VGeW [#107] by SevenNet-l3i5 (machine-learned potential) => minimum optical phonon frequency ω_min at the Γ point (imaginary modes negative) 120.7 cm^-1
ordered CaZn2Al1.5Ga0.5 [#21] by PET-OMAD-S (machine-learned potential) => E_form -0.31 eV/atom
MnGaGe [#129] by r2SCAN-L => magnetic moment 0.73 Bohr magnetons per atom [experiment: saturation moment per atom 0.5533 μB (4.2 K, saturation magnetization)]
TaTe4 [#124], +3.38% [110]/[001] shear strain by r2SCAN meta-GGA (remark: without LO-TO splitting) => ω_max(Γ) 178 cm^-1
PbSi3CGe3 [#25], (100)-plane biaxial strain: +3.6%, cell clamped out of plane by PET-MAD-S 1.6 (machine-learned potential) (remark: without LO-TO splitting) => ω_max(Γ) 684 cm^-1
Co2RuSi2 [#139], (001) biaxial strain, ε = -1% by r2SCAN meta-GGA => mean density of states in a window of roughly ±0.2 eV centred on EF 1.117 states/eV per atom, strain energy Es 1.627 meV/atom, average in-plane stress (tensile positive) -2.068 GPa
YSF [#62], (001)-plane biaxial strain: -3%, cell clamped out of plane by r2SCAN meta-GGA (remark: without LO-TO splitting) => ω_max(Γ) 483 cm^-1
Cs2GeClBr5 [#107] by r2SCAN meta-GGA => calculated bandgap 1.31 eV